Calculated properties

| Formula | Space group | Case | Theory | Remark | Calculated bandgap energy [eV] | expt. |
|---|---|---|---|---|---|---|
| TaVO$_{5}$ | No. 25 | - | DFT-LDA | - | 0.81 | - |
| GaSb3Te6 | - | sheet | HSE06 hybrid DFT | doubtful: the step to a band edge, which was taken from another method's bands, may not hold here | 0.33 | - |
| MoSe$_{2}$ | - | freestanding sheet, keeping the MoS$_{2}$ lattice | HSE06@PBE | - | 1.82 | - |
| WMo3S2Te6 | Imm2 | -2.25% uniaxial strain along [100] | r2SCAN+rVV10 | - | 0.37 | - |
| HgMg$_{3}$S$_{3}$Se | No. 156 | - | DFT (PBEsol) | - | 1.19 | - |
| HfTiSe$_{2}$Te$_{2}$ | No. 156 | - | DFT-LDA | - | 0.00 | - |
| 6H-ZnSe | - | P63mc starting geometry | HSE06@PBE | - | 2.39 | ZnSe (zincblende, F-43m): band gap = 2.67 eV |
| B2 CuPd | Pm-3m | - | AM05 | - | 0.00 | band gap = 0 eV (metallic, no gap) |
| Ag$_{2}$PdPbO$_{4}$ | No. 119 | pressurized to 4.5 GPa | r2SCAN meta-GGA | - | 0.00 | - |
| PbP | No. 12 | - | DFT-LDA | - | 0.00 | - |
| B$_{2}$Al$_{5}$As$_{5}$Sb$_{2}$ | No. 160 | - | HSE06 hybrid DFT | - | 1.34 | - |
| InGa$_{5}$Al$_{2}$As$_{8}$ | No. 8 | - | HSE06@PBE | - | 0.85 | - |